DFT results

Ti3Mn3InSb in Amm2, +2.4% biaxial strain in the (001) plane | WC (remark: doubtful) | net magnetization 0.6 μB per atom
WPbO4 in Pnna | MACE-MPA-0 (machine-learned potential) | cell volume per atom 15 A^3/atom [lab value: WPbO4 (I41/a): volume = 14.99 Å³/atom (290 K, diffraction)]
layered LiCoO2 | r²SCAN | ΔHf -1.8 eV atom⁻¹ [lab value: formation enthalpy = -1.761 eV/atom (powder, 300 K)]
ordered In0.5Ga1.5O3 in #8, -3% isotropic strain within the (010) plane | r²SCAN | electron effective mass 0.24 m₀
LiLaAu4Ge4 in P4mm | GGA-PBEsol | length of lattice vector a 4.349 Å | lattice constant c 10.69 Å | ρ_calc 10.06 g/cc | mean distance to the closest neighbouring atom 2.656 Å
Sr3HfTiO7 in #107 | MS2 (remark: doubtful: it includes the strain energy of another functional's geometry) | ΔHf -3.4 eV atom⁻¹
LiAu2N in P4/mmm | GGA-PBEsol | cell volume per atom 17 A^3/atom
W3Re in #10, +2% isotropic strain within the (001) plane | GGA-PBEsol | first-shell W bond distance (max.) 2.774 Å | strain perpendicular to the (001) plane -1.634 %
Ba2OS in R-3m, +2% biaxial strain in the (0001) plane, other dimensions held | GGA-PBEsol | strain energy 7.531 meV/atom | average in-plane stress (tensile positive) 2.416 GPa
MgZnSSe in P3m1 | PET-OMat-S (machine-learned potential) | cell volume per atom 23 A^3/atom
rhombohedral BiFeO3, -3% isotropic strain within the (0001) plane | RPBE (remark: not the ground state) | net magnetization 0.7 μB per atom [lab value: BiFeO3 (perovskite): saturation moment per atom = 0.01 μB (in a saturating field, 5 K, weak ferromagnetism of canted antiferromagnet, epitaxial film, SQUID magnetometry)]
Ca3WO6 in R-3 | SevenNet-l3i5 (machine-learned potential) | cell volume per atom 14 A^3/atom [lab value: Ca3WO6 (P21/c): volume = 12.91 Å³/atom (diffraction)]